With PBE, we obtain for tetragonal LaPt<sub>2</sub>CuGe (space group No. 129) a magnetic moment per atom of 0.00 μ_B/atom.
Calculations on AuPH (space group R-3m) with HSE06 yield a theoretical lowest direct bandgap of 2.43 eV.
Calculations on trigonal Na<sub>3</sub>MnThCl<sub>9</sub> (space group No. 150) with r2SCAN+U+rVV10 yield a formation energy from the elements of -2.11 eV per atom.
With r2SCAN, we obtain for hexagonal Na<sub>3</sub>Sr<sub>3</sub>VAs<sub>4</sub> (space group No. 186) a mass per unit volume of 3.71 g cm⁻³ and a cohesive energy E<sub>c</sub> of 3.21 eV per atom.
Calculations on monoclinic Li<sub>2</sub>CrO<sub>3</sub> (space group No. 15) (gap: own, wavelength: 589, thickness: 500) with r2SCAN+U with independent particles and r2SCAN+U's gap yield a polarization-dependent absorption edge shift of 0.49 eV, an absorption coefficient at 589 nm of 0.95 per μm, a maximum theoretical power conversion efficiency (PCE) of a solar absorber layer 500 nm thick of 17.4 % and an IPA optical dielectric constant of 4.36.
Calculations on Mn2RhPd (space group Fm-3m) with r2SCAN (remark: the magnetic order is undecided) yield a magnetic moment per atom of 2.31 μ_B/atom.
With PBE, we obtain for tetragonal Sc<sub>2</sub>Co (space group No. 140) a magnetic moment per atom of 0.00 μ_B/atom.
Calculations on BOF (space group Pmc21) with HSE06 yield a theoretical E<sub>g</sub> of 8.49 eV.
With r2SCAN, we obtain for orthorhombic Os<sub>6</sub>Ir (space group No. 62) a magnetic moment per atom of 0.00 μ_B/atom.
Calculations on tetragonal YNi<sub>4</sub>As<sub>2</sub> (space group No. 136) with PBE yield a mean atomic volume of 14.2 A^3/atom.
With r2SCAN+rVV10, we obtain for orthorhombic PaPS (space group No. 65) (no spin) a mean atomic volume of 19.2 A^3/atom.
Calculations on tetragonal YOCl (space group P4/nmm) with r2SCAN+D4 yield a theoretical E<sub>g</sub> of 5.57 eV.
Calculations on RbMnCrF6 (space group F-43m) with r2SCAN yield a formation energy from the elements of -3.06 eV per atom.
With r2SCAN+rVV10, we obtain for tetragonal Ag<sub>2</sub>HgI<sub>4</sub> (space group No. 111) a mean atomic volume of 36.6 A^3/atom. Experiment gives it a volume of 36.41 Å³/atom (diffraction).
Calculations on monoclinic Cd<sub>2</sub>Al<sub>2</sub>Te<sub>5</sub> (space group No. 5) with r2SCAN yield a formation energy from the elements of -0.57 eV per atom.
With r2SCAN+U, we obtain for monoclinic CoMnF<sub>4</sub> (space group No. 3) a mean atomic volume of 12.1 A^3/atom.
With HSE06, we obtain for hexagonal Na<sub>3</sub>Bi (space group No. 194) a magnetic moment per atom of 0.00 μ_B/atom.
Calculations on ErRh3B2 (space group P6/mmm) with PBE yield a mean atomic volume of 13.2 A^3/atom. In the lab, ErRh3B2 (C2/m) shows a volume of 12.85 Å³/atom (diffraction).
With HSE06, we obtain for beta-MnS (space group F-43m) a theoretical E<sub>g</sub> of 3.50 eV.
Calculations on tetragonal Sr<sub>2</sub>PtO<sub>2</sub> (space group No. 139) with HSE06 yield a mean atomic volume of 17.2 A^3/atom.
Calculations on monoclinic NaLi<sub>3</sub>(SO<sub>4</sub>)<sub>2</sub> (space group No. 3) with HSE06 yield a theoretical E<sub>g</sub> of 7.68 eV.
Calculations on double perovskite La<sub>2</sub>MnTiO<sub>6</sub> (double counting: following, kelvin: 600) with PBEsol+DMFT at 600 K yield a magnetic-ion character at the poorer band edge in DMFT, set to 0 if gapless or if a wide band determines the gap of 1 %.
Calculations on Ni2Mn3O8 (space group C2/m) with r2SCAN yield a mean atomic volume of 9.8 A^3/atom.
With HSE06, we obtain for orthorhombic BeBrCl (space group No. 46) a magnetic moment per atom of 0.00 μ_B/atom.